Computed values

Within optB88-vdW, the (100) facet of Cs2NbCl4I2 (I4/mmm) (t_film = 15.4 Å) is found to have a computed band-gap energy of 0.00 eV.

Sr2LaTe3 (P-3m1) was studied in DFT-PBEsol, where its E_form equals -1.67 eV/atom.

Within DD-RSH-CAM, YSc2InN4 (Cmmm) is found to have a computed widest DOS gap near the Fermi level EF of 2.079 eV and a computed HOMO-LUMO gap of 2.079 eV.

Within WC, W substituting for V in TaNb2VN4 (P-6m2) (1 in 4) is found to have a mean density of states in a window of roughly ±0.4 eV centred on EF of 0.126 states/eV per atom.

A neutral Zn vacancy (site 4 of 5) in Y2NiZn7 (P-4m2) (simulation box of 30 atoms) was studied in DFT (r2SCAN), where its average outward relaxation of the first-neighbor shell around the defect equals -0.274 angstrom and its maximum change in position of a host atom equals 0.519 angstrom.

Within DFT (r2SCAN), V3CrPt4 (I4/mmm) (remark: doubtful) is found to have a cell volume per atom of 14.3 Å3/atom.

Co substituting for Fe in WFe4Zn (F-43m) (1 in 16) was studied in DFT (r2SCAN), where its substitution energy E_sub equals -0.14 eV.

As measured, AgHgSI (Pmma) has a volume of 29.06 Å³/atom (diffraction). AgHgSI (Pmma) was studied in AM05, where its cell volume per atom equals 28.9 Å3/atom.

Within HISS, a Ti substitutional on In in PdIn (Pm-3m) (12.5% Ti-doped) is found to have a mean density of states in a window of roughly ±0.4 eV centred on EF of 0.341 states/eV per atom.

Within HSE06+D3(BJ), a two-dimensional structure of WMoS4 (Cmm2) (number of layers: 1) is found to have an electron affinity (EA) of 4.05 eV.

The (10-10) facet of Sc2Au3In (P-3m1) (t_film = 4.1 Å) was studied in DFT (r2SCAN), where its surface energy equals 1.21 J/m².

Within DFT (r2SCAN), a neutral Pt vacancy (site 3 of 4) in MoPt9Cu2 (P4/mmm) (simulation box of 48 atoms) is found to have an average outward relaxation of the first-neighbor shell around the defect of -0.047 angstrom and a maximum change in position of a host atom of 0.054 angstrom.

NbRh2Al3 (P4/mmm) was studied in DFT (r2SCAN), where its mean density of states in a window of roughly ±0.4 eV centred on EF equals 0.353 states/eV per atom.

The (100) facet of KGdTe4 (P4/nbm) (t_film = 10.1 Å) was studied in DFT-PBEsol, where its mean nearest-neighbor separation equals 2.983 angstrom, its height difference between the highest and lowest nuclei in the film equals 8.759 angstrom and its minimum distance between any two atoms equals 2.799 angstrom.

A two-dimensional structure of PbBi2Po4 (R-3m) (number of layers: 1) was studied in r²SCAN+rVV10, where its electron band mass equals 0.06 m0.

The (010) surface of InAl2AsSb2 (Imm2) (19.4 Å film) was studied in HISS (remark: doubtful: it includes the strain energy of another functional's geometry), where its surface energy equals 0.67 J/m².

Within GAM, TiCo2Se3 (P21/m) (remark: doubtful: it includes the strain energy of another functional's geometry) is found to have an E_form of -0.27 eV/atom.

A S substitutional on O (next to 2 Fe) in Ba3ZrFe2O9 (P-3m1) (3.7% S-doped) was studied in DFT (r2SCAN) (remark: doubtful: the cells may differ in a second way, such as a distortion that only some of them made, so their differences needn't come from the stated change), where its largest local magnetic moment (spin contribution) equals 3.534 μ_B.

Within r²SCAN+SOC, a Bi substitutional on Pd in TaPd (P4/nmm) (substitution level 1/16) is found to have a mean density of states in a window of roughly ±0.4 eV centred on EF of 0.638 states/eV per atom.

The (110) facet of Sc2PtPd (Fm-3m) (t_film = 13.8 Å) was studied in MS-PBEl, where its work function φ equals 3.49 eV.

As measured, undoped Ga2S3 (monoclinic, Cc) has a band gap of 3.05 eV (single crystal, 300 K, thermoreflectance). A Re substitutional on Ga (site 2 of 2) in monoclinic Ga2S3 (Cc) (substitution level 1/12) was studied in DSH, where its computed widest DOS gap near the Fermi level EF equals 2.362 eV and its computed HOMO-LUMO gap equals 2.362 eV.

Cu2Sn3 (P63/mmc) was studied in DFT (LDA), where its computed band-gap energy equals 0.00 eV.

Within r²SCAN+SOC, a Ge substitutional on Ga in Ti3GaC (R-3m) (substitution level 1/7) is found to have a mean density of states in a window of roughly ±0.4 eV centred on EF of 0.666 states/eV per atom.

Ce4TeSe3Cl4 (I4mm) was studied in GAM (remark: doubtful: it includes the strain energy of another functional's geometry), where its alloy formation enthalpy from the P4/nmm parent compounds CeTeCl and CeSeCl equals 11.42 meV/atom.